Computed values

Calculations on C3 I3 N3 (No. 167) with rVV10 (remark: without LO-TO splitting) yield a highest zone-center phonon frequency of 1370 cm⁻¹. Measurements on C3 I3 N3 (R3m) find a highest zone-centre phonon of 2172 cm⁻¹ (78 K, Raman).
With DD-RSH-CAM, we obtain for O10 P2 Ta1 V1 (No. 99) (external pressure of 6 GPa) a calculated smallest direct gap of 4.568 eV and a median energy of the optical transitions of 10.34 eV.